WC-type NbN, uniaxial strain ε = -1% along [0001] by MACE-MPA-0 (machine-learned potential) -> strain energy 2.292 meV atom⁻¹, σ (uniaxial, tension positive) -6.767 GPa
tetragonal ordered Ge0.9Si0.1 (I-4m2, no. 119) by PBEsol -> polycrystalline shear modulus in the Voigt-Reuss-Hill approximation 50.83 GPa, Hill Young's modulus EH 122.9 GPa, c11 145.6 GPa, c12 19.71 GPa, c13 45.98 GPa
In2GeSiO7 (Cm) by MACE-MPA-0 (machine-learned potential) (remark: without LO-TO splitting) -> highest Γ-point phonon frequency 1009 1/cm
monoclinic MnFe2CoB2 (Cm, no. 8), -0.8% (001) biaxial strain by PBE -> density of states N(E) averaged over approximately EF ± 0.2 eV 0.721 states/eV per atom, spin polarization P close to the Fermi level -8.47 %, largest on-site spin moment 1.853 μ_B, strain energy 1.707 meV atom⁻¹, average in-plane stress (tensile positive) -4.032 GPa
hexagonal Pt2Si (P63/mmc, no. 194) by SevenNet-0 (machine-learned potential) (remark: doubtful: it relaxed to a cell whose proportions differ from the given one's by over 8%) -> atomic volume 14.8 Å³/atom [experiment: Pt2Si (I4/mmm): volume = 15.49 Å³/atom (diffraction)]
rhombohedral SnSb2Se2Te2 (R-3m, no. 166) by LDA -> lowest optical phonon frequency at Γ (imaginary shown as negative) 37.24 1/cm
rhombohedral Sc2LaAlO6 (R3, no. 146) by LDA -> calculated band gap 4.09 eV
Ge2SiN4 (P21/m), -0.75% biaxial strain in the (001) plane by PBEsol -> distance from nitrogen to the furthest atom in its first coordination sphere 1.851 angstrom, out-of-plane strain ε⊥ for the (001) orientation 0.579 %
orthorhombic ordered Si0.375Ge0.625 (Pmm2, no. 25), -1.5% (100) biaxial strain by r²SCAN -> lowest optical phonon frequency at Γ (imaginary shown as negative) 91.77 1/cm
rhombohedral NaMoO2 (R-3m, no. 166) by WC -> density of states N(E) averaged over approximately EF ± 0.2 eV 0.263 states/eV per atom, mean magnitude of the group velocity on the Fermi surface 6.316 10⁵ m/s
monoclinic Hf2ZrSe4Te2 (C2/m, no. 12) by PBE+D3(BJ) -> unit-cell parameter a 14.31 angstrom, unit cell dimension b 3.769 angstrom, unit-cell edge length c 9.003 angstrom, D_calc 7.253 g/cm3, ⟨dNN⟩ 2.710 angstrom, angle between the a and c axes of the conventional cell 106.1 °
rhombohedral ErTlSe2 (R-3m, no. 166) by PBEsol -> formation enthalpy -1.29 eV atom⁻¹
orthorhombic LiC (Immm, no. 71), +2% (010) biaxial strain by PBE -> effective mass of electrons 0.65 mₑ
tetragonal Zr2PtAg (P4/mmm, no. 123), with the lattice vectors of Zr2PtCu by RPBE -> density of states N(E) averaged over approximately EF ± 0.2 eV 0.999 states/eV per atom, mean magnitude of the group velocity on the Fermi surface 3.902 10⁵ m/s
hexagonal GaN (P63/mmc, no. 194) by PBE+D3(BJ)-ATM (remark: without LO-TO splitting) -> highest Γ-point phonon frequency 647 1/cm [experiment: GaN (F-43m): highest zone-centre phonon = 552 cm⁻¹]
rhombohedral ordered HgS0.2Se0.4Te0.4 (R3m, no. 160) by Stillinger-Weber (force field) -> atomic volume 29.6 Å³/atom
tetragonal SrAl2TiO6 (I-42m, no. 121) by mBJ -> effective mass of electrons 1.78 mₑ
tetragonal KLi2CuO2 (I4mm, no. 107) by MACE-MPA-0 (machine-learned potential) -> polycrystalline shear modulus in the Voigt-Reuss-Hill approximation 16.79 GPa, Hill Young's modulus EH 44.91 GPa, c11 67.35 GPa, c12 37.06 GPa, c13 30.54 GPa, c33 83.76 GPa
NbSiC2 (P-3m1) by PBEsol -> density of states N(E) averaged over approximately EF ± 0.2 eV 0.197 states/eV per atom
hexagonal YNi3Ga2 (P6/mmm, no. 191) by PBE -> unit-cell parameter a 8.912 angstrom, unit-cell edge length c 3.934 angstrom [experiment: a = 8.7, c = 4.115 Å (diffraction)]
orthorhombic AlPS4 (P222, no. 16) by PET-MAD-S 1.6+D3(BJ) (machine-learned potential) -> formation enthalpy -0.75 eV atom⁻¹
rock-salt ZrS (Fm-3m) by r²SCAN (remark: doubtful) -> density of states N(E) averaged over approximately EF ± 0.2 eV 0.645 states/eV per atom
tetragonal ordered Sc0.5Al0.5N (P4/mmm, no. 123), uniaxial strain ε = +1% along [100] by PBEsol (remark: doubtful) -> lowest optical phonon frequency at Γ (imaginary shown as negative) 197.9 1/cm
berndtite (SnS2) (P-3m1, no. 164), -0.8% (0001) biaxial strain by PBE+D3(BJ) -> unit-cell parameter a 3.638 angstrom, unit-cell edge length c 5.840 angstrom, D_calc 4.536 g/cm3, ⟨dNN⟩ 2.574 angstrom, shortest Sn–neighbor distance in the first coordination shell 2.574 angstrom, distance from tin to the furthest atom in its first coordination sphere 2.574 angstrom [experiment: unstrained SnS2 (CdI2 type, P-3m1): a = 3.639, c = 5.884 Å; unstrained SnS2 (P-3m1): density = 4.5 g/cm³ (288 to 298 K)]